First-principles data

According to DFT-PBEsol, HgMg5S3Se3 (space group P3m1) has a volume of 24.8 Å³/atom.
According to rSCAN, HfTiMoPd (space group P4mm) has a density of states within about 0.2 eV of the Fermi level of 0.640 states/eV per atom and a mean Fermi velocity of 3.884 10⁵ m/s.
At the DFT-PBEsol level, Ni1 Ru1 Ti1 Zn1 (space group Pmmm) shows an energy of formation of -0.45 eV/atom.
At the DFT-r2SCAN level, CaIn2Bi (space group C2/m) (remark: doubtful: the k-mesh, or the interpolation on it, may be too coarse) shows a lattice constant a of 6.556 Å, a lattice constant b of 6.614 Å and a lattice constant c of 5.176 Å.
At the DFT-PBEsol level, Ag1 Cs1 Mg1 Te2 (space group I-4m2) (using the CsAgCdTe2 cell parameters) (remark: without LO-TO splitting) shows a top optical phonon of 250 cm-1.
According to DFT-PBEsol, Ag1 Cu1 Sc2 Se4 (space group Cm) has a lowest optical phonon at the zone centre (negative if imaginary) of 58.73 cm⁻¹.
At the DFT-PBEsol level, Ge4 Se1 Te7 (space group P3m1) shows a volume of 26.0 Å³/atom.
At the SCAN level, Pd1 Sb3 Zr2 (space group P-4m2) shows a density of states within about 0.2 eV of the Fermi level of 0.498 states/eV per atom.
According to LDA (VWN), As1 Ga1 In1 Sb1 (space group P4mm) has a density of states within about 0.2 eV of the Fermi level of 0.373 states/eV per atom and a mean Fermi velocity of 8.003 10⁵ m/s.
According to DFT-r2SCAN, Ir5 Pt3 (space group P4/mmm) has a lowest optical phonon at the zone centre (negative if imaginary) of 49.25 cm⁻¹.
At the MS2 level, N4 V3 W1 (space group Pmm2) shows a theoretical band gap of 0.00 eV.
At the SevenNet-0 (machine-learned potential) level, Hf3 N1 Ti1 (space group Pm-3m) shows a lowest optical phonon at the zone centre (negative if imaginary) of 70.13 cm⁻¹.
According to BEEF-vdW, Li1 Rh1 Sn1 Zr1 (space group F-43m) has an energy of formation of -0.73 eV/atom.
According to MACE-MPA-0 (machine-learned potential), Al2 Ba2 Cd1 O6 (space group C2/m) (remark: without LO-TO splitting) has a top optical phonon of 865 cm-1.
At the HSE12s level, Cd3FeCu2O6 (space group C2/m) shows a net moment of 0.50 μB/atom.
According to OFR2, Ag1 Br4 Fr2 I2 Lu1 (space group I4/mmm) has a mean electron mass of 0.26 m_e.
According to DFT-PBEsol, Ca1 Mg1 Te5 Zn3 (space group Imm2) (remark: without LO-TO splitting) has a top optical phonon of 288 cm-1.
According to DFT-HSE06, Be1 Hg1 Mg2 Te6 Zn2 (space group C2) has a mean distance from Hg to its 4 nearest neighbours of 2.833 Å and a mean distance from Be to its 4 nearest neighbours of 2.471 Å.
At the AM05 level, S7 Sc2 Si2 (space group C2/m) shows a volume of 21.9 Å³/atom.
At the DFT-PBEsol level, Mo2 Ti2 Zr1 (space group R-3m) shows a bulk modulus of 153 GPa.
According to r²SCAN+D3(BJ)-ATM+SOC, Ba2 O5 W1 (space group Pnma) (uniaxial strain ∥ [001]: +3%) has a theoretical band gap of 3.23 eV. Experimentally, unstrained Ba2 O5 W1 (Pnma) has a band gap of 3.9 eV (powder, UV-vis diffuse reflectance).
At the HISS level, Hg5S4Te (space group I-4m2) shows a theoretical band gap of 0.31 eV.
According to revPBE0, Ba1 O8 Sr2 V2 (space group R3m) has a theoretical band gap of 6.23 eV.
According to PET-OMat-S (machine-learned potential), Cd3 Mg1 S2 Se2 (space group R3m) ((0001) in-plane biaxial strain of -1%) has an energy relative to the unstrained cell of 1.616 meV/atom and a mean in-plane stress, positive in tension of -1.214 GPa.
According to MACE-MPA-0 (machine-learned potential), K2 Na2 O4 Pb1 (space group C2/m) has an energy of formation of -1.36 eV/atom.
According to DFT-PBEsol, C3 Si2 Ti1 (space group P3m1) has an elastic constant C13 of 92.12 GPa, an elastic constant C33 of 422.1 GPa, an elastic constant C44 of 32.38 GPa and a Poisson's ratio (Hill average) of 0.323.
According to PET-MAD-S 1.6+D3(BJ) (machine-learned potential), Cd3Zn2Te5 (space group R3m) has a lowest optical phonon at the zone centre (negative if imaginary) of 21.06 cm⁻¹, a mean lattice thermal conductivity at 300 K of 3.728 W/(m K), a lattice thermal conductivity across the c axis at 300 K of 4.138 W/(m K) and a mean lattice thermal conductivity at 300 K with a single isotope of each element of 3.799 W/(m K).
At the DFT-r2SCAN level, N1 O1 Sb1 (space group Cc) shows a lattice constant a of 7.843 Å, a lattice constant b of 7.838 Å, a lattice constant c of 5.293 Å, a density of 4.151 g/cm³, a mean distance to the nearest neighbour of 1.931 Å and a β of the conventional cell of 131.7 °.
At the DFT-r2SCAN level, cubic dicalcium germanide ((001) in-plane biaxial strain of -0.75%) shows a theoretical smallest direct gap of 0.767 eV.
According to DFT-r2SCAN, Mn1 Sn1 Tl1 (space group I4mm) (remark: doubtful: it relaxed to a cell whose proportions differ from the given one's by over 8%) has a net moment of 1.40 μB/atom.
At the DFT-HSE06 level, Sn5 Sr1 Te6 (space group C2/m) shows a theoretical band gap of 0.65 eV.
According to DFT-r2SCAN, Fr1 Lu1 Te2 (space group P63/mmc) has a density of 6.919 g/cm³, a mean distance to the nearest neighbour of 3.265 Å, a lattice constant a of 4.473 Å, a lattice constant c of 18.10 Å and a mean distance from the Lu site to its 6 nearest neighbours of 3.066 Å.